Computed values

According to HSE06, Cu₆PbWS₈ in F4̄3m has a theoretical band gap Eg of 0.77 eV. According to PBEsol+D3(BJ), CsRbSnF₆ in P312 (remark: doubtful: it relaxed to a cell whose proportions differ from the given one's by over 8%) has a mean atomic volume of 20.2 Å³ per atom. According to rMS-RPBEl, AgPd2Zn in P4/mmm (started as Cmmm) has a ΔEf of -0.28 eV atom⁻¹. According to rVV10, C₁₀H₆O₂ in P1̄ has a theoretical band gap Eg of 2.71 eV. According to PBEsol, TiNbAlC in P6̄m2 has a ΔEf of -0.68 eV atom⁻¹. According to PET-OMat-S (machine-learned potential), K₂TiBr₄I₂ in C2/m has a ΔEf of -1.47 eV atom⁻¹. According to rVV10, Ge₂CdO₂I₂ in C2/m has an electron effective mass m* of 0.45 m0. At the PBEsol level, Mn₂CoAl in F4̄3m (under biaxial strain of -0.75% in the (110) plane) (remark: doubtful) shows a mean atomic volume of 11.1 Å³ per atom. At the MACE-MPA-0 (machine-learned potential) level, Pb₅SnZnSe₇ in R3m shows a ΔEf of -0.51 eV atom⁻¹. At the HSE06 level, Pb₄STe₃ in P4/mmm (-1% uniaxial deformation along [001]) shows a lattice parameter along the a axis of 4.527 Å, a lattice parameter c of 12.65 Å, a calculated density of 7.963 g/cm³, an average nearest-neighbor distance ⟨dNN⟩ of 3.094 Å, a d_min(Te–first shell) of 3.143 Å and a longest Te–neighbour distance in the first coordination sphere of 3.347 Å. According to TASK, CuNb2O6 in P42/mnm has a total magnetic moment per atom of 0.11 Bohr magnetons per atom. According to HSE06, SnReS₄ in C2/m (under 6 GPa pressure) has a total magnetic moment per atom of 0.21 Bohr magnetons per atom. At the r2SCAN level, CuCd₂GaS₄ in I4̄2m shows a mean atomic volume of 21.9 Å³ per atom. According to mBEEF, AuAlGeSe₄ in I4̄ has a ΔEf of -0.44 eV atom⁻¹. At the r2SCAN level, Cu2CdGeSe2Te2 in Fmm2 (remark: doubtful: the gap is so narrow that the bands may be crossed or inverted) shows a theoretical band gap Eg of 0.02 eV. According to HSE06, PdNiInSn in P4mm has a DOS near EF (about ±0.2 eV) of 0.267 states/eV per atom and an average vF of 9.033 10⁵ m/s. According to vdW-DF3-opt1, Ba6Se4S in C2/m (+2% biaxial strain in the (100) plane) has a strain energy of 4.397 meV atom⁻¹ and a half-trace of the in-plane stress tensor (compression negative) of 0.991 GPa. At the PBEsol level, Heusler MnNi2Sb in Fm-3m (-1% uniaxial strain along [001]) shows a mean atomic volume of 13.3 Å³ per atom. When unstrained MnNi2Sb (Fm-3m) is measured, the volume is 13.50 Å³/atom (diffraction). According to GFN1-xTB (tight binding), Ir₈Ni in I4/mmm (+1.5% uniaxial deformation along [100]) has a mean atomic volume of 15.2 Å³ per atom. At the HSE06 level, SrMgAg₂In₂ in P3̄m1 (under biaxial strain of +1% in the (0001) plane) shows a mean atomic volume of 25.6 Å³ per atom. According to HSE03, wurtzite MgTe in P6₃mc (shear strain of +3.6% between the [11̄00] and [112̄0] directions) has a theoretical band gap Eg of 3.04 eV. As measured, unstrained MgTe (β, wurtzite, P63mc) has a band gap of 3.49 eV (direct). At the PBEsol level, TlFeSe₂ in C2/m (-3% uniaxial deformation along [010]) (remark: not the ground state; doubtful) shows a mean atomic volume of 22.7 Å³ per atom. Experimentally, unstrained TlFeSe2 (C2/m) has a volume of 25.75 Å³/atom (diffraction). At the r2SCAN+D3(BJ) level, C₁₀H₆Br₂AgCl₄N₂ in P1̄ (under 1 GPa pressure) (remark: doubtful: the average over energy may be far from the value at the Fermi level itself, and can even change the other way) shows a DOS near EF (about ±0.4 eV) of 0.112 states/eV per atom. According to TASK, In₂B₃N₅ in I4̄m2 (under 2 GPa pressure) (remark: doubtful) has a hole conductivity effective mass (directional harmonic mean) of 0.528 m0.